Computed values

NiCu4 (C2/m) (+1% biaxial strain in the (100) plane) was studied in r2SCAN, where its density of states within about 0.2 eV of the Fermi level equals 0.414 states/eV per atom.

Within PBEsol, GaAl2N3 (Cmc21) (+4.5% shear strain between [010] and [100]) is found to have a mean distance to the nearest neighbour of 1.894 Å, a shortest distance from Ga to its first shell of neighbours of 1.945 Å and a longest distance from Ga to its first shell of neighbours of 1.960 Å.

Within PBEsol, ordered In0.2Ga0.8P (R3m) is found to have a hole mass (harmonic mean over directions) of 0.234 m_e.

Within WC, sphalerite (zinc(II) sulfide) (-1% uniaxial strain along [110]) is found to have a volume of 20 Å³ per atom. Measurements on unstrained ZnS (F-43m) find a volume of 19.09 Å³/atom (diffraction).

Bi2RuFeO6 (P4/mmm) (at 8 GPa) was studied in HSEsol, where its magnetic moment equals 0.6 μB per atom.

Pb2HfNbO6 (P4/mmm) (P4/mmm order with 33% unlike pairs) was studied in optB88-vdW, where its density of states within about 0.4 eV of the Fermi level equals 0.341 states/eV per atom.

Within LDA, Sb2Se2Te (R-3m) (-1% biaxial strain in the (0001) plane) is found to have an energy relative to the unstrained cell of 1.533 meV/atom and a mean in-plane stress, positive in tension of -0.919 GPa.

Within PBE+U, ZnVCrO4 (Imma) is found to have a largest spin moment on one atom of 2.930 μB.

LiBiCl6 (R-3) was studied in PBEsol, where its volume equals 24 Å³ per atom.

Within GW (G0W0 from PBEsol), InAlO3 (P63/mmc) is found to have a calculated smallest direct gap of 4.448 eV.

Zn2Al5 (C2/m) (-3% biaxial strain in the (001) plane) was studied in MACE-MPA-0 (machine-learned potential), where its volume equals 16 Å³ per atom.

Within r2SCAN, RuPt (P-6m2) (-1.5% biaxial strain in the (11-20) plane) is found to have a strain normal to the (11-20) plane of 1.823 %.

ordered Sn0.25Si0.25Ge0.5 (R3m) was studied in LDA, where its density of states within about 0.2 eV of the Fermi level equals 0.065 states/eV per atom.

Within PBEsol, tetragonal dimolybdenum boride (I4/mcm) (+2% biaxial strain in the (001) plane) is found to have a calculated band gap of 0.0 eV. In the lab, unstrained Mo2B (I4/mcm) shows a band gap of 0 eV (a metal, no gap).

AsNbO4 (P-1) was studied in r2SCAN, where its static dielectric constant equals 19.

Within PBEsol, a 2D form of AgCrP2Se6 (+1.2% uniaxial strain in its plane, at right angles to a shortest lattice vector) is found to have a magnetic moment of 0.3 μB per atom.

Within PBEsol, Y2PdInSn4 (P4/mmm) is found to have a volume of 23 Å³ per atom.

Within rSCAN, La2PbSnO6 (R-3) is found to have a formation energy of -2.6 eV per atom.

In4SbBi3 (Amm2) (-1.6% uniaxial strain along [010]) was studied in SevenNet-l3i5 (machine-learned potential), where its volume equals 31 Å³ per atom.

Within PBEsol, CoNiTi2O6 (R3) is found to have a largest spin moment on one atom of 2.498 μB, a density of states within about 0.2 eV of the Fermi level of 0.694 states/eV per atom and a spin polarisation near the Fermi level of -100 %.

Within LDA, Ag3Pt3Si2 (Pmmm) is found to have a formation energy of -0.1 eV per atom.

Within HSE06, a sheet of ZrSn3S8 (+1.2% biaxial strain in its plane) is found to have a calculated smallest direct gap of 2.028 eV.

TiPdSi2 (Pmmm) was studied in PBEsol, where its density of states within about 0.2 eV of the Fermi level equals 0.473 states/eV per atom, its mean Fermi velocity equals 4.530 10⁵ m/s, its shear modulus (Hill average) equals 30.35 GPa, its Young's modulus (Hill average) equals 85.76 GPa, its Poisson's ratio (Hill average) equals 0.413 and its longitudinal speed of sound in a polycrystal equals 5.686 km/s.

Within PBE, CoPtAl2 (P4/mmm) is found to have a density of 9.620 g/cm³, a mean distance to the nearest neighbour of 2.551 Å, a lattice constant a of 3.002 Å, a lattice constant c of 5.898 Å and a mean distance from the Pt site to its 8 nearest neighbours of 2.659 Å.

In (indium metal) (P63/mmc) was studied in PBE+SOC (remark: doubtful), where its density of states within about 0.2 eV of the Fermi level equals 0.451 states/eV per atom and its mean Fermi velocity equals 10.38 10⁵ m/s.

InScO3 (R32) was studied in PBEsol, where its volume equals 12 Å³ per atom.

Within MACE-MPA-0 (machine-learned potential), ordered Sn0.5Ge1.5SiN4 (Pm) (-1.5% uniaxial strain along [100]) is found to have an energy relative to the unstrained cell of 1.244 meV/atom and a uniaxial stress, positive in tension of -2.086 GPa.

Within GFN1-xTB (tight binding), ordered Sn0.0625Si0.25Ge0.6875 (Pm) (+2% biaxial strain in the (010) plane, other dimensions held) is found to have an energy relative to the unstrained cell of 9.537 meV/atom and a mean in-plane stress, positive in tension of 2.993 GPa.

ordered W0.375Mo0.625N (P-3m1) (at 6 GPa) was studied in vdW-DF-C09, where its density of states within about 0.4 eV of the Fermi level equals 0.371 states/eV per atom.

A 2D form of GeSe (germanium monoselenide) (-0.8% biaxial strain in its plane) was studied in MS2, where its ionization energy equals 4.3 eV.

Within PBE, a 2D form of CdCoBr4 is found to have an ionization energy of 6.2 eV.

Ga2AlP3 (P3m1) (+2.4% biaxial strain in the (0001) plane, other dimensions held) was studied in MACE-MPA-0+D3(BJ) (machine-learned potential) (remark: without LO-TO splitting), where its highest zone-center phonon equals 431 cm⁻¹.